When monoclinic Sr2SbVO6 in Pm is calculated with DFT (PBE), the lattice constant a is 3.883 Å, the lattice constant b is 6.155 Å, the lattice constant c is 7.089 Å, the density is 4.518 g/cm³, the mean distance to the nearest neighbour is 1.996 Å and the β of the conventional cell is 105.7 °.

When Co2NiAg in F-43m (at 10 GPa) is calculated with DFT (PBE), the magnetic moment is 1.01 μB per atom.

When rhombohedral ordered In0.2Ga0.6Al0.2N in R3m is calculated with DFT-LDA, the electron effective mass is 0.14 electron masses.

We ran r2SCAN meta-GGA on tetragonal RuIr in P4/mmm (+2.25% biaxial strain in the (001) plane) and found that its volume is 14.3 Å³ per atom.

When GaAl2Sb3 in Imm2 (+2% uniaxial strain along [010]) is calculated with MACE-MPA-0 (machine-learned potential), the energy relative to the unstrained cell is 2.495 meV/atom and the uniaxial stress, positive in tension is 1.331 GPa.

We ran HSE06 hybrid DFT on hexagonal ordered W0.5Mo0.5SeTe in P-6m2 (-1.5% biaxial strain in the (0001) plane) and found that its theoretical smallest direct gap is 1.099 eV.

When CaHfAg2Sn4 in P4/mmm (-1.5% uniaxial strain along [110]) is calculated with DFT (PBE), the density of states within about 0.2 eV of the Fermi level is 0.417 states/eV per atom, the energy relative to the unstrained cell is 1.516 meV/atom and the uniaxial stress, positive in tension is -1.355 GPa.

We ran DFT (PBEsol) on Heusler MnNi2Al (+1.5% uniaxial strain along [001]) and found that its density of states within about 0.2 eV of the Fermi level is 0.666 states/eV per atom, its mean Fermi velocity is 4.293 10⁵ m/s, its spin polarisation near the Fermi level is -33.74 %, its largest spin moment on one atom is 3.192 μB, its energy relative to the unstrained cell is 0.406 meV/atom and its uniaxial stress, positive in tension is 0.423 GPa.

We ran WC on rutile vanadium dioxide and found that its density of states within about 0.2 eV of the Fermi level is 0.513 states/eV per atom, its spin polarisation near the Fermi level is 92.57 % and its largest spin moment on one atom is 0.824 μB.

We ran PET-OMAD-S (machine-learned potential) on orthorhombic HgZn2Se3 in Immm (at 2.5 GPa) and found that its volume is 19.2 Å³ per atom.

Experimentally, unstrained SrNbO3 (Pnma) has a volume of 13.07 Å³/atom (diffraction). When cubic perovskite SrNbO3 in Pm-3m (-0.75% biaxial strain in the (001) plane) is calculated with MACE-MPA-0 (machine-learned potential), the volume is 13.4 Å³ per atom.

We ran WC on monoclinic ordered Zr0.25Ti0.75N in C2/m (+1.5% uniaxial strain along [001], other dimensions held) and found that its theoretical band gap is 0.00 eV.

We ran DFT (PBE) on tetragonal ZnInAl in P4mm and found that its formation energy is 0.14 eV per atom.

When tetragonal ordered HgS0.5Se0.5 in P-4m2 (+0.5% biaxial strain in the (001) plane) is calculated with MACE-MPA-0 (machine-learned potential), the volume is 29.2 Å³ per atom.

When PbFCl-type SrFCl is calculated with DFT-LDA, the hole mass (harmonic mean over directions) is 1.315 m_e.

When monoclinic ordered In0.25Ga0.75Se in Cm (-1.6% biaxial strain in the (100) plane) is calculated with rev-vdW-DF2, the hole mass (harmonic mean over directions) is 0.207 m_e, the energy relative to the unstrained cell is 4.331 meV/atom and the mean in-plane stress, positive in tension is -1.614 GPa.

In experiments on unstrained Se (gray, helical chains, P3121), the band gap is 1.84 eV. When trigonal selenium in P3121 (+1% biaxial strain in the (0001) plane) is calculated with PBE+D3(BJ), the theoretical band gap is 0.54 eV.

When monoclinic SnGe6Pb in Pm (+1% biaxial strain in the (100) plane) is calculated with DFT (PBE), the longest distance from Pb to its first shell of neighbours is 2.771 Å and the strain normal to the (100) plane is -0.471 %.

We ran PET-MAD-S 1.6 (machine-learned potential) on tetragonal Ag3ScF2Cl4 in I4/mmm and found that its lowest optical phonon at the zone centre (negative if imaginary) is -49.38 cm⁻¹.

When cubic lithium zinc nitride in P-43m is calculated with SCAN, the electron effective mass is 0.18 electron masses.

When SnGeSi2O8 in Imm2 (+2% biaxial strain in the (001) plane) is calculated with rigid-ion Morse (force field), the energy relative to the unstrained cell is 9.601 meV/atom and the mean in-plane stress, positive in tension is 7.750 GPa.

We ran rev-vdW-DF2 on trigonal ordered W0.5Mo0.5Te2 in P-3m1 (+0.8% biaxial strain in the (0001) plane) and found that its hole mass (harmonic mean over directions) is 1.458 m_e, its energy relative to the unstrained cell is 1.451 meV/atom and its mean in-plane stress, positive in tension is 1.184 GPa.

When rhombohedral ScGaMgO4 in R3m is calculated with WC, the hole mass (harmonic mean over directions) is 1.445 m_e.

We ran PET-OMat-S (machine-learned potential) on B2 MoW in Pm-3m and found that its longitudinal speed of sound in a polycrystal is 5.568 km/s, its transverse speed of sound in a polycrystal is 3.032 km/s and its elastic Debye temperature is 399.8 K.

We ran HSE06@PBE on Zn2SO in Cm and found that its theoretical smallest direct gap is 2.658 eV.

When a 2D slab of CaH4CdO4 is calculated with HSE03, the ionization energy is 5.59 eV.

We ran PET-OMAD-S (machine-learned potential) on orthorhombic Hf2ZrCN2 in Imm2 (-1% biaxial strain in the (001) plane) and found that its energy relative to the unstrained cell is 3.812 meV/atom and its mean in-plane stress, positive in tension is -5.280 GPa.

We ran WC on body-centered cubic platinum and found that its density of states within about 0.2 eV of the Fermi level is 0.989 states/eV per atom and its mean Fermi velocity is 6.663 10⁵ m/s.

When orthorhombic MnNi2Cu in Cmmm (-0.5% uniaxial strain along [100]) is calculated with DFT-LDA, the largest spin moment on one atom is 2.592 μB, the energy relative to the unstrained cell is 0.184 meV/atom and the uniaxial stress, positive in tension is -1.198 GPa.

We ran GFN1-xTB (tight binding) on CuAu-ordered Ga2PAs in P-4m2 (-3% biaxial strain in the (001) plane) (remark: without LO-TO splitting) and found that its highest zone-center phonon is 313 cm⁻¹.

We ran DFT (PBEsol) on orthorhombic aluminum tantalate in Pbcn (+1% uniaxial strain along [010]) (remark: doubtful) and found that its hole mass (harmonic mean over directions) is 1.440 m_e.

We ran LDA (VWN) on rhombohedral La2RuAlO6 in R-3 (-0.5% uniaxial strain along [0001]) and found that its theoretical band gap is 0.00 eV.